First-principles data

β-germanium nitride, -0.75% uniaxial strain along [1-100] / PET-OMat-S+D3(BJ) (machine-learned potential) / volume 12.5 Å³ per atom
TiTaNbN3 [Imm2], -0.5% uniaxial strain along [010] / PBE / volume 10.4 Å³ per atom
AgAl [P-6m2] / PBEsol / volume 16.2 Å³ per atom [expt.: AgAl (R-3m): volume 17.18 Å³/atom (diffraction)]
Sn (tin) [Ia-3] / MACE-MPA-0 (machine-learned potential) / volume 32.7 Å³ per atom [expt.: Sn (I41/amd): volume 27.06 Å³/atom (298 K, diffraction)]
VNbS4 [Cmmm], +3% biaxial strain in the (001) plane / PBE / volume 20.1 Å³ per atom
TiSi2O6 [C222], +1% biaxial strain in the (001) plane / PW91 / volume 16.1 Å³ per atom
LaBi2FeO6 [R3], at 10 GPa / r2SCAN / volume 13.6 Å³ per atom
BAlNAs [Pmc21] / MACE-MPA-0 (machine-learned potential) / volume 13.1 Å³ per atom
Cs2CuMn3F12 [R-3m] / PBE+U / volume 16.8 Å³ per atom
SnSi4C2Ge3 [Cm], -1% uniaxial strain along [001] / GFN1-xTB (tight binding) / volume 17.6 Å³ per atom
Mn2FePd9 [P4/mmm] / PBE / volume 15.0 Å³ per atom
Pt7Si4 [Imm2], at 8 GPa / MACE-MPA-0 (machine-learned potential) / volume 14.4 Å³ per atom
PbZrO3 [I4/mcm] / PBE / volume 14.3 Å³ per atom [expt.: PbZrO3 (Pbam): volume 14.27 Å³/atom (100 K, diffraction)]
TiN (titanium nitride), +2% biaxial strain in the (110) plane / PBE / volume 9.9 Å³ per atom [expt.: unstrained TiN (Fm-3m): volume 9.51 Å³/atom (diffraction)]
InAs (indium arsenide), +0.75% biaxial strain in the (110) plane / PBEsol+D3(BJ)-ATM / volume 27.7 Å³ per atom [expt.: unstrained InAs (F-43m): volume 27.79 Å³/atom (diffraction)]
TiWSe5 [Pmn21], at 2.5 GPa / PBE / volume 28.8 Å³ per atom
Sr2ScTaO6 [P4/mmm] / PBEsol / volume 13.2 Å³ per atom
ZrSiO4 (zirconium silicate) [P63mc] / PET-MAD-S 1.6 (machine-learned potential) / volume 23.2 Å³ per atom [expt.: ZrSiO4 (I41/amd): volume 10.95 Å³/atom (diffraction)]
Pd3Nb2Se8 [Pbam] / PET-OMat-S+D3(BJ) (machine-learned potential) / volume 21.6 Å³ per atom
Pb2Ti2N3F3 [Pmmm] / SevenNet-l3i5 (machine-learned potential) / volume 13.4 Å³ per atom
cryolite-type sodium hexafluoronickelate(III) / PBE+U / volume 12.7 Å³ per atom [expt.: volume 12.11 Å³/atom (diffraction)]
V12AlSn3 [Pmmm] / PET-OMat-S (machine-learned potential) / volume 15.0 Å³ per atom
Ge2Si [Cmcm] / r2SCAN / volume 21.9 Å³ per atom
alpha-sodium disulfide [P-62m], +1% uniaxial strain along [11-20] / PET-MAD-S 1.6 (machine-learned potential) / volume 22.4 Å³ per atom [expt.: unstrained NaS (R-3m): volume 26.23 Å³/atom (diffraction)]
EuLiO2 [R-3m] / PBE / volume 16.3 Å³ per atom
In2GaAlO6 [Cm] / MACE-MPA-0 (machine-learned potential) / volume 12.3 Å³ per atom
1T-platinum diselenide / LDA / volume 19.8 Å³ per atom [expt.: volume 20.18 Å³/atom (diffraction)]
YGa2AlN4 [Pm] / MACE-MPA-0 (machine-learned potential) / volume 12.9 Å³ per atom
Ga6AlSb7 [Imm2], at 6 GPa / PBEsol / volume 26.1 Å³ per atom
ordered Cd0.75Mg0.25Te [Cmmm] / PBEsol / volume 26.8 Å³ per atom
SiSe2 (silicon diselenide) [P3221] / LDA / volume 24.0 Å³ per atom [expt.: SiSe2 (Ibam): volume 28.28 Å³/atom (diffraction)]
CuNiO2 [P-4m2] / PET-OMat-S (machine-learned potential) / volume 10.8 Å³ per atom